compound; symmetry; case; method; remark; result; measured
AuCd3; Pm-3m; -; GGA-PBEsol; -; "lattice constant a 4.249 Å; density 11.56 g/cm³; mean distance to the nearest neighbour 3.005 Å; shortest distance from Cd to its first shell of neighbours 3.005 Å; longest distance from Cd to its first shell of neighbours 3.005 Å"; AuCd3 (Cu3P type, P63cm): density = 10.88 g/cm³ (X-ray density, X-ray diffraction)
Hf2ZrNbO8; Pmm2; -; SevenNet-l3i5 (machine-learned potential); -; energy of formation -3.1 eV per atom; -
tetragonal Mn2Sb; -; +3% uniaxial strain along [001]; GGA-PBE; -; mean transverse strain -0.551 %; -
CsHClF; Ima2; -; GGA-PBEsol; -; "lowest optical phonon at the zone centre (negative if imaginary) 36.16 cm⁻¹; mean electronic relative permittivity 2.373; long-wavelength refractive index (mean over directions) 1.540"; -
TiN; -; +3% biaxial strain in the (110) plane, other dimensions held; MEAM (force field); -; "energy relative to the unstrained cell 37.93 meV/atom; mean in-plane stress, positive in tension 19.69 GPa"; -
α′-Ag3In; Pm-3m; at 20 GPa; GGA-PBEsol; -; "lattice constant a 3.961 Å; density 11.72 g/cm³; mean distance to the nearest neighbour 2.801 Å; shortest distance from Ag to its first shell of neighbours 2.801 Å; longest distance from Ag to its first shell of neighbours 2.801 Å; change in volume -12.44 %"; Ag3In (Pm-3m) at ambient pressure: a = 4.144 Å (diffraction)
WMo3; C2/m; -1.5% biaxial strain in the (010) plane; EAM (force field); -; volume 15 Å³ per atom; -
K2TlIn; F-43m; -; PBE+D3(BJ); -; volume 32 Å³ per atom; -
NbCo2NiSi2; Pmn21; -; GGA-PBE; -; energy of formation -0.5 eV per atom; -
SbB2As3; P-6m2; +2% biaxial strain in the (0001) plane; PBE+D3(BJ); -; volume 22 Å³ per atom; -
PdNiTe4; P2/m; +1.5% shear strain between [010] and [100]; PBE+D3(BJ); -; "density of states within about 0.2 eV of the Fermi level 0.485 states/eV per atom; energy relative to the unstrained cell 0.596 meV/atom; shear stress 0.546 GPa"; -
NiPdSi2; P2_1; +4.5% biaxial strain in the (100) plane, other dimensions held; r²SCAN; -; "mean distance to the nearest neighbour 2.388 Å; shortest distance from Pd to its first shell of neighbours 2.442 Å; longest distance from Pd to its first shell of neighbours 3.418 Å"; -
MgSnN2; R3m; at 3 GPa; GGA-PBEsol; -; "lattice constant a 3.375 Å; lattice constant c 16.67 Å; density 5.181 g/cm³; mean distance to the nearest neighbour 2.031 Å; mean distance from the Mg site to its 4 nearest neighbours 2.064 Å"; -
TaMoS2Se2; P3m1; -; revTPSS; -; density of states within about 0.2 eV of the Fermi level 0.430 states/eV per atom; -
LaYAl2O6; P4/mmm; at 5 GPa; PBE0@PBE; -; calculated smallest direct gap 6.082 eV; -
ZrP; Fm-3m; -; LDA; without LO-TO splitting; top optical phonon 340 cm⁻¹; -
cubic perovskite BaMoO3; -; -1% biaxial strain in the (110) plane; GGA-PBEsol; -; calculated band gap 0.0 eV; -
AuGaAl; F-43m; +3% biaxial strain in the (001) plane; WC; -; calculated band gap 0.0 eV; -
TiMoN2; P-6; +1% uniaxial strain along [11-20]; MS2; doubtful; density of states within about 0.4 eV of the Fermi level 0.207 states/eV per atom; -
Ga2Al3As5; R3m; -1.5% biaxial strain in the (10-10) plane; PET-OMat-S (machine-learned potential); -; volume 23 Å³ per atom; -
Cd5ZnTe6; P3m1; +2.25% biaxial strain in the (11-20) plane, other dimensions held; bond-order (force field); -; "energy relative to the unstrained cell 9.061 meV/atom; mean in-plane stress, positive in tension 1.874 GPa"; -
InGaNAs; P3m1; +1% uniaxial strain along [0001]; GGA-PBEsol; -; "lattice constant a 3.738 Å; lattice constant c 6.249 Å; density 6.005 g/cm³; mean distance to the nearest neighbour 2.134 Å; shortest distance from As to its first shell of neighbours 2.387 Å; longest distance from As to its first shell of neighbours 2.660 Å"; -
Ag2NiSn; Pmn2_1; -1.6% biaxial strain in the (010) plane; PET-OMat-S (machine-learned potential); -; "energy relative to the unstrained cell 1.668 meV/atom; mean in-plane stress, positive in tension -0.889 GPa"; -
NiAl2; I4/mmm; +0.5% biaxial strain in the (001) plane; GGA-PBEsol; -; "density of states within about 0.2 eV of the Fermi level 0.261 states/eV per atom; mean Fermi velocity 8.033 10⁵ m/s; energy relative to the unstrained cell 0.228 meV/atom; mean in-plane stress, positive in tension 0.739 GPa"; -